DFT results

According to DFT (PBE), fluorite-type CoSi2 [Fm-3m] (at 6 GPa) has a V/N of 12.5 Å³ per atom. When CoSi2 (Fm-3m) at ambient pressure is measured, the volume is 12.87 Å³/atom (diffraction).

According to GFN1-xTB (tight binding), Ti3SiO8 [C2/m] has a V/N of 8.9 Å³ per atom.